PW91 predicts that a (100) slab of β-Ga2O3 (6.0 Å film) has a CBM depth below vacuum of 4.86 eV. When the (100) surface of Ga2O3 (C2/m) is measured, the electron affinity is 4 eV (single crystal, (100) face, photoemission spectroscopy).
HSEsol gives a (100) slab of hafnium oxide (HfO2) [Pca2_1] (5.2 Å film) a CBM depth below vacuum of 3.00 eV. Experiment gives HfO2 (phase not stated) an electron affinity of 2.5 eV.
PBE predicts that a (010) slab of hafnium titanium oxide (HfTiO4) [P2_1/m] (7.7 Å film) has a CBM depth below vacuum of 3.53 eV.
PBE gives the (11-20) surface of SnGe3 [R3m] (8.5 Å film, hydrogen-capped) a CBM depth below vacuum of 3.86 eV.
r²SCAN predicts that a sheet of MoSeS [C2/m] (2 layers) has a CBM depth below vacuum of 4.15 eV.
r²SCAN gives a (11-20) slab of lithium bismuth oxide (LiBiO3) [R-3c] (10.9 Å film) a CBM depth below vacuum of 7.39 eV.
HSE06@PBE predicts that the (001) surface of ferruccite (NaBF4) [Cmcm] (13.7 Å film) has a CBM depth below vacuum of 1.03 eV.
LDA predicts that a nanosheet of ScAgP2S6 [P-31c] (1 layer) has a CBM depth below vacuum of 4.39 eV.
PW91 gives a nanosheet of tin chromium telluride (SnCrTe3) a CBM depth below vacuum of 4.72 eV.
PBEsol predicts that a (100) slab of potassium copper sulfide (KCu3S2) [C2/m] (19.8 Å film) has a CBM depth below vacuum of 3.14 eV.
PBEsol predicts that a (010) slab of calcium zirconium sulfide (CaZrS3) [Pnma] (7.4 Å film) has a CBM depth below vacuum of 4.12 eV.
PBE predicts that a (100) slab of In2AlNAs2 [Imm2] (7.7 Å film) has a CBM depth below vacuum of 4.63 eV.
r²SCAN predicts that a nanosheet of PbSO3 has a CBM depth below vacuum of 1.70 eV.
PBE predicts that a (110) slab of ZB InP (8.4 Å film) has a CBM depth below vacuum of 4.02 eV. Measurements on the (110) surface of InP (F-43m) find an electron affinity of 4.4 eV ((110) face, derived from the photoelectric threshold).
WC predicts that a (11-20) slab of LiAlPI [R3m] (6.3 Å film) (remark: doubtful: the cells may differ in a second way, such as a distortion that only some of them made, so their differences needn't come from the stated change) has a CBM depth below vacuum of 3.45 eV.
WC predicts that a nanosheet of P has a CBM depth below vacuum of 4.15 eV.